Calculated properties

SnBeGe2As4 in I-42m, no. 121 by PET-MAD-S 1.6 (machine-learned potential) => cell volume per atom 23.9 Å3/atom
Hg2SrBaSb2 in P-3m1, no. 164 by PET-OMAD-S (machine-learned potential) => cell volume per atom 30.8 Å3/atom
Si2CO6 in C2, no. 5, (001)-plane biaxial strain: +1% by DFT-HSE06 => calculated E_gap 8.10 eV
MoW3O12 in Pmmm, no. 47, (010)-plane biaxial strain: +0.8% by DFT-PBEsol => cell volume per atom 13.9 Å3/atom
InZr3N in Pm-3m, no. 221, [001] axis strained by -3%, remaining dimensions unchanged by DFT-r2SCAN => ⟨dNN⟩ 2.405 angstrom, minimum first-shell distance around N 2.187 angstrom, distance from nitrogen to the furthest atom in its first coordination sphere 2.255 angstrom
Mn4SSe2Te in Pmm2, no. 25, at 2 GPa by DFT-r2SCAN => total magnetic moment per atom 2.50 μB/atom
Cu3AsSe4 in Pmn2_1, no. 31, lattice parameters set to Cu3AsS4 values by DFT-PBEsol => ⟨dNN⟩ 2.333 angstrom, Se-site bond length averaged over the 4 nearest neighbours 2.381 angstrom
HfCe2O6 in P-3m1, no. 164 by LAK => calculated Eg (direct) 1.841 eV
Mo4Co3Pt3 in P3m1, on the lattice of Mo4Co3Ni3 by DFT-r2SCAN => calculated E_gap 0.00 eV
Cd2Pb3Te5 in R-3m, no. 166 by DFT-r2SCAN => cell volume per atom 32.1 Å3/atom
ZrHf3O8 in Cc, no. 9 by DFT (LDA) => calculated E_gap 3.19 eV
RbLiH2Br2Cl2 in C2, +2.4% uniaxial strain along [010] by DFT-r2SCAN => me* 0.44 mₑ
K2N2Cl in C2/m, no. 12, uniaxially strained by +0.75% along [100] by PET-OMAD-S (machine-learned potential) => cell volume per atom 23.4 Å3/atom
Al2Au3PdCa2 in P3m1, no. 156 by MACE-MPA-0 (machine-learned potential) => ΔEf -0.71 eV/atom
vysotskite (palladium(II) sulfide) in P4_2/m, no. 84, uniaxially strained by -1.2% along [100] by DFT-PBEsol => cell volume per atom 16.8 Å3/atom; vs measured: unstrained PdS (P42/m): volume = 17.07 Å³/atom (diffraction)
calcite-type ferric borate, uniaxially strained by -1% along [0001] by DFT (LDA) => maximum local spin moment 4.002 Bohr magnetons; vs measured: unstrained FeBO3 (R-3c): ordered moment = 4.7 μB (for Fe, at 77 K)
lanthanum diarsenide in Cmmm, no. 65 by r²SCAN-L (remark: doubtful: it includes the strain energy of another functional's geometry) => ΔEf -1.09 eV/atom
VScMg2O6 in R3, no. 146 by DFT-HSE06 (remark: doubtful) => reciprocal of the direction-averaged inverse hole effective mass 2.449 mₑ
Ni3Sb in P6_3/mmc, no. 194, at 5 GPa by LAK => density of states within about 0.2 eV of the Fermi energy 0.710 states/eV per atom
cerium fluorosulfide in P6_3/mmc, no. 194 by HSE12 => total magnetic moment per atom 0.33 μB/atom
Mg2ZnTi in P4/mmm, no. 123 by SevenNet-l3i5 (machine-learned potential) => cell volume per atom 18.3 Å3/atom
PdZr2Si2 in Immm, no. 71 by DFT-PBEsol => density of states within about 0.2 eV of the Fermi energy 0.625 states/eV per atom, ΔE relative to C2/m 8.88 meV/atom
Pt3NbS3Se5 in P3m1, no. 156, uniaxially strained by +2.25% along [0001] by HSE06+D3(BJ) => calculated E_gap 0.00 eV
silver tricyanomethanide in Ima2, no. 46, (010)-plane biaxial strain: +1.6% by MACE-MPA-0+D3(BJ) (machine-learned potential) => cell volume per atom 15.1 Å3/atom
AlTaSi in P3_112, no. 151 by LDA (VWN) => calculated E_gap 0.00 eV
C2P4O4Se3 in C2/c, no. 15 by HSE06+D3 => me* 0.94 mₑ
Ga2AgCuW4 in Pm, no. 6, (001)-plane biaxial strain: -1.5% by DFT-PBEsol => density of states within about 0.2 eV of the Fermi energy 0.429 states/eV per atom, energy difference ΔE with respect to the unstrained lattice 8.560 meV/atom, half-trace of the in-plane stress tensor (compression negative) -6.267 GPa
Ni3Co2 in C2/c by MACE-MPA-0 (machine-learned potential) => polycrystalline shear modulus in the Voigt-Reuss-Hill approximation 100.4 GPa, E_Hill 260.2 GPa, VRH Poisson's ratio 0.295, longitudinal wave velocity of the polycrystalline aggregate 6.223 km/s, polycrystalline shear wave velocity 3.353 km/s, Debye temperature from elastic wave velocities 502.2 K; vs measured: Co0.4Ni0.6 (alloy, Fm-3m): Young's modulus = 199.07 GPa (film, electrodeposited)
SnPb2Si3C6 in P1, no. 1 by SOGGA => ΔEf 0.81 eV/atom
TiZrS6 in P-1, no. 2 by DFT-r2SCAN => reciprocal of the direction-averaged inverse hole effective mass 0.752 mₑ
PtTaSe4 in P-3m1, no. 164 by rev-vdW-DF2 => ΔEf -0.55 eV/atom
titanium tritelluride in P4/mmm, no. 123 by revTPSS (remark: doubtful) => average electron speed at the Fermi level 6.015 10⁵ m/s